Task: estimate the PBEsol result for B20 AlPt.
Answer: volume 14 Å³ per atom

Task: estimate the PBEsol result for Li2ZrWO6 (space group R3).
Answer: harmonic mean of the directional hole effective masses 2.220 m_e

Task: estimate the MACE-MPA-0 (machine-learned potential) result for CaMgPt6O8 (space group Pm-3).
Answer: lowest q = 0 optical phonon frequency ν_opt (minus sign if imaginary) 17.94 cm⁻¹

Q: What does PBEsol give for AlBP2 (space group R3m)?
A: The calculated band gap is 0.3 eV.

Task: estimate the PET-MAD-S 1.6 (machine-learned potential) result for HfN6Zr5 (space group Cm) (remark: without LO-TO splitting).
Answer: ω_max(Γ) 637 cm⁻¹

Q: What does rVV10 give for 1T-vanadium(IV) sulfide (space group P-3m1)?
A: The magnetic moment per atom is 0.2 μB per atom.

Q: What does r²SCAN+D3(BJ) give for HP3-silicon(IV) sulfide (remark: without LO-TO splitting)?
A: The ω_max(Γ) is 553 cm⁻¹.
Experimentally, SiS2 (bulk chain structure of edge-sharing tetrahedra, Ibam) has a highest zone-centre phonon of 630 cm⁻¹ (Raman).

Q: What does PBE0@PBE give for S8Se2Sn5 (space group P-3m1)?
A: The calculated lowest direct bandgap is 2.599 eV.

Task: estimate the PBE result for Fe2Ni3 (space group R-3m) (ε_biax = +1.5% in the (0001) plane).
Answer: N(E) within ~0.2 eV of EF 1.137 states/eV per atom, spin polarization near EF -69.56 % and maximum local spin moment 2.555 μB

Task: estimate the PBEsol result for GeHf2N4 (space group P2_1/m) (remark: doubtful).
Answer: conduction-band effective mass 0.44 m_e

Task: estimate the SCAN result for AuLi2Tl (space group F-43m).
Answer: N(E) within ~0.2 eV of EF 0.286 states/eV per atom and mean magnitude of the group velocity on the Fermi surface 10.87 10⁵ m/s

Task: estimate the SCAN result for Mg2TiGeO6 (space group R3) (-1.6% uniaxial strain along [0001]).
Answer: conduction-band effective mass 1.52 m_e

Task: estimate the PW91 result for HfZrN2 (space group P-6m2).
Answer: N(E) within ~0.2 eV of EF 0.271 states/eV per atom and mean magnitude of the group velocity on the Fermi surface 4.687 10⁵ m/s

Q: What does vdW-DF-cx give for GeSiC2 (space group P-6m2) (-0.5% uniaxial strain along [0001])?
A: The volume is 15 Å³ per atom.

Q: What does PET-OMat-S (machine-learned potential) give for O4TiV (space group Pc) (+3.38% shear deformation between [001] and [010])?
A: The energy difference ΔE with respect to the unstrained lattice is 4.321 meV per atom and the τ is 4.202 GPa.

Task: estimate the PBEsol result for CoO (space group P42/mmc) (remark: without LO-TO splitting).
Answer: ω_max(Γ) 621 cm⁻¹
In experiments on CoO (Fm-3m), the highest zone-centre phonon is 335.2 cm⁻¹ (295 K, infrared reflectivity).

Q: What does MACE-MPA-0+D3(BJ) (machine-learned potential) give for Mo2Se3Te (space group Pmm2)?
A: The volume is 21 Å³ per atom.

Task: estimate the WC result for Hf2N5TiZr2 (space group R-3m) (remark: doubtful: the k-mesh, or the interpolation on it, may be too coarse).
Answer: N(E) within ~0.2 eV of EF 0.354 states/eV per atom

Q: What does PBEsol give for C15 Al2Sc (pressure: 2.5 GPa)?
A: The N(E) within ~0.2 eV of EF is 0.609 states/eV per atom.

Task: estimate the PET-OMat-S (machine-learned potential) result for Al3CoIrNi (space group P3m1).
Answer: volume 13 Å³ per atom

Task: estimate the revPBE result for GeBi2Se2Te2 (space group I-4m2) (remark: doubtful: it includes the strain energy of another functional's geometry).
Answer: enthalpy of formation 0.0 eV per atom

Task: estimate the SevenNet-l3i5 (machine-learned potential) result for Ag7Cu5SbSn3 (space group Pmm2) (+2.25% shear deformation between [001] and [010]).
Answer: energy difference ΔE with respect to the unstrained lattice 0.178 meV per atom and τ 0.135 GPa

Task: estimate the r2SCAN result for CoSi (cobalt monosilicide) (space group P6_3/mmc) (initially wurtzite).
Answer: N(E) within ~0.2 eV of EF 0.809 states/eV per atom and energy relative to the P213 phase 732.1 meV per atom

Task: estimate the PBEsol result for AlCu2GaO4 (space group P-3m1).
Answer: enthalpy of formation -1.7 eV per atom

Q: What does PBEsol give for TaVSe5 (space group I4mm) (at 4.5 GPa)?
A: The N(E) within ~0.2 eV of EF is 0.610 states/eV per atom.

Q: What does PBE give for Cl4PdTl2 (space group P4/mmm) (remark: without LO-TO splitting)?
A: The ω_max(Γ) is 307 cm⁻¹.
Experiment gives it a highest zone-centre phonon of 325.5 cm⁻¹ (powder, far-infrared absorption).

Task: estimate the PBEsol result for layered alpha-lithium aluminium oxide (ε_biax = +1% in the (0001) plane).
Answer: lowest q = 0 optical phonon frequency ν_opt (minus sign if imaginary) 247.8 cm⁻¹ and ⟨ε∞⟩ 3.130

Task: estimate the PBE result for CSi9 (space group Cm) (uniaxial [001] strain of -2.4%).
Answer: volume 18 Å³ per atom

Task: estimate the LDA result for Al2PAs (space group P3m1) (+1% biaxial strain in the (0001) plane).
Answer: (0001) out-of-plane strain -0.538 %

Q: What does r2SCAN give for Ge3C2S2 (space group P3) (+3% biaxial strain in the (0001) plane, other dimensions held)?
A: The energy difference ΔE with respect to the unstrained lattice is 3.628 meV per atom and the direction-averaged in-plane stress σip (positive for tension) is 0.966 GPa.

Q: What does PBEsol give for AlCuTi2 (space group P4/mmm)?
A: The lattice parameter along the a axis is 3.810 Å, the c-axis lattice parameter is 4.029 Å, the density is 5.289 g/cm3 and the mean nearest-neighbour distance is 2.694 Å.

Task: estimate the r2SCAN result for Ge3O8Si (space group Cmmm) (ε_biax = +1% in the (100) plane).
Answer: volume 9 Å³ per atom